Simulation summary

r²SCAN predicts that simple cubic Sn (at 1 GPa) has a volume of 28 A^3/atom. In the lab, Sn (I41/amd) at ambient pressure shows a volume of 27.05 Å³/atom (diffraction). PBE+D3(BJ) predicts that trigonal Mo1 Se4 Sn1 (No. 164) (at 2 GPa) has a volume of 21 A^3/atom. MACE-MPA-0 (machine-learned potential) predicts that CdZn3O4 (Cm) (-2% biaxial strain in the (100) plane) has a volume of 13 A^3/atom. PBEsol gives monoclinic Fe2 Ga1 N1 (No. 4) a volume of 10 A^3/atom. r²SCAN gives monoclinic As1 Mg1 O6 V1 (No. 8) (at 3 GPa) a volume of 11 A^3/atom. PET-MAD-S 1.6 (machine-learned potential) predicts that monoclinic ordered Hf₀.₅Zr₀.₅AsP (No. 6) (+2.4% uniaxial strain along [100]) has a volume of 18 A^3/atom. PBE+U predicts that TlMn7O12 (Im-3) has a volume of 11 A^3/atom. PBE gives tetragonal ordered Ta₀.₅Nb₀.₅Ru (No. 123) (-2.4% biaxial strain in the (001) plane) a volume of 16 A^3/atom. SevenNet-l3i5+D3(BJ) (machine-learned potential) predicts that monoclinic ordered SnS₁.₇₅Se₀.₂₅ (No. 8) has a volume of 23 A^3/atom. LDA gives CuAu-ordered Al₀.₅Ga₀.₅As (No. 115) a volume of 22 A^3/atom. SevenNet-l3i5 (machine-learned potential) predicts that D023 ZrAl3 (I4/mmm) (+2% biaxial strain in the (001) plane) has a volume of 18 A^3/atom. Experiment gives unstrained ZrAl3 (I4/mmm) a volume of 17.34 Å³/atom (diffraction). PBEsol gives SnCSi2O8 (Imm2) a volume of 10 A^3/atom. PBEsol predicts that rhombohedral Ce2 O6 Pb1 Sr1 (No. 146) (-3% biaxial strain in the (11-20) plane) has a volume of 16 A^3/atom. LDA gives In2BP3 (P3m1) a volume of 20 A^3/atom. r²SCAN predicts that Ba2AlNbO6 (P4/mmm) (at 7.5 GPa) has a volume of 12 A^3/atom. PET-MAD-S 1.6+D3(BJ) (machine-learned potential) predicts that trigonal ordered AlSe₀.₅S₀.₅ (No. 164) (P3m1 order with 0% unlike pairs) has a volume of 23 A^3/atom. PET-OMat-S (machine-learned potential) gives HfTa2NbC4 (Cmmm) (-1.5% uniaxial strain along [100]) a volume of 11 A^3/atom. r²SCAN+D3(BJ) gives KNbO3 (P4mm) (+0.8% uniaxial strain along [100]) a volume of 13 A^3/atom. Experimentally, unstrained KNbO3 (P4mm) has a volume of 12.98 Å³/atom (diffraction). PET-OMat-S (machine-learned potential) predicts that Ni₃O₄ spinel (+3% biaxial strain in the (001) plane) has a volume of 10 A^3/atom. GFN1-xTB (tight binding) predicts that R8 Si (R-3) has a volume of 20 A^3/atom. In the lab, Si (Fd-3m) shows a volume of 20.02 Å³/atom (298 K, diffraction). CHGNet 0.3.0 (machine-learned potential) gives CuCrO2 (C2/m) (remark: doubtful) a volume of 11 A^3/atom. When CuCrO2 (R-3m) is measured, the volume is 10.91 Å³/atom (diffraction). MEAM (force field) gives orthorhombic Fe2 Mn1 (No. 67) (+1.6% biaxial strain in the (100) plane) a volume of 12 A^3/atom. SevenNet-0 (machine-learned potential) gives tetragonal Ba1 Nb2 O6 Pb1 (No. 123) (P4/mmm order with 67% unlike pairs) a volume of 14 A^3/atom. PBEsol gives rhombohedral O6 Pb1 Sc2 Zr1 (No. 155) a volume of 13 A^3/atom. PBEsol gives NbMo2N3 (P-6m2) a volume of 10 A^3/atom. PBE gives tetragonal Ga1 Pb1 (No. 119) a volume of 26 A^3/atom. PET-MAD-S 1.6 (machine-learned potential) gives cubic perovskite BaTiO₃ a volume of 13 A^3/atom. As measured, it has a volume of 12.89 Å³/atom (diffraction). PBE gives MgVPCl (P4/mmm) a volume of 18 A^3/atom. CHGNet 0.3.0 (machine-learned potential) predicts that MgCdZnO3 (P3m1) (-0.75% uniaxial strain along [1-100]) has a volume of 11 A^3/atom. r²SCAN gives CuAu-I ordered In₀.₅Ga₀.₅As a volume of 26 A^3/atom. PBE gives rhombohedral Al2 La1 O6 Y1 (No. 155) (-0.8% biaxial strain in the (0001) plane) a volume of 11 A^3/atom. PBE predicts that hexagonal Br6 Ce1 La1 (No. 174) has a volume of 32 A^3/atom.